Calculated properties

r2SCAN+D3(BJ) predicts that InAl2As3 in Pmn21 has an orientationally averaged effective hole mass (harmonic average) of 0.362 m0. revTPSS predicts that TiAu5 in P-62m has a theoretical VBM–CBM gap of 0.00 eV. HSE06+D3(BJ) predicts that monoclinic ordered In2Se1.5S1.5 in Cm has a theoretical VBM–CBM gap of 1.42 eV. hybrid DFT (HSE06) predicts that tetragonal AlMg in P4/mmm (remark: without LO-TO splitting) has a maximum zone-center phonon frequency (no LO-TO splitting) of 280 cm^-1. HISS gives cinnabar (mercuric sulfide) in P3221 (applied [0001]–[1-100] shear of +0.75%) a theoretical VBM–CBM gap of 3.00 eV. Experiment gives unstrained HgS (P3221) a band gap of 2.0 eV. DFT (PBEsol) predicts that tetragonal AuPt2Zn3 in P4/mmm has a bulk resistivity at room temperature of 6.6 μΩ cm. PBEsol+DMFT gives tetragonal Co2CsP2 in I4/mmm a maximum long-time d-shell magnetic moment in the paramagnetic phase of 0.092 μ_B, a largest instantaneous d-electron local moment of 1.398 μ_B and a ratio of the quasiparticle effective mass to the band mass of 1.238. WC gives rhombohedral BiIn2Se in R-3m (fixed In2BiTe cell) a density of states N(E) averaged over approximately E_F ± 0.2 eV of 0.469 states/eV per atom and a mean Fermi speed of 7.915 10⁵ m/s. CAM-B3LYP+SOC gives AgCuCdSiTe4 in I-4 a theoretical VBM–CBM gap of 3.25 eV. HSE06+BSE gives orthorhombic ordered Mg0.75Zn0.25O in Pmmm ([010] axis strained by -3%, remaining dimensions unchanged) a 589 nm refractive index with excitonic contributions included of 1.893. hybrid DFT (HSE06) gives rhombohedral ordered CaHg0.5Zn0.5Te2 in R3m (remark: without LO-TO splitting) a maximum zone-center phonon frequency (no LO-TO splitting) of 229 cm^-1. SCAN+rVV10 gives orthorhombic ordered Mg0.25Cd0.25Zn0.5S in Amm2 (remark: doubtful: it includes the strain energy of another functional's geometry) a ΔE_f of -1.05 eV atom⁻¹.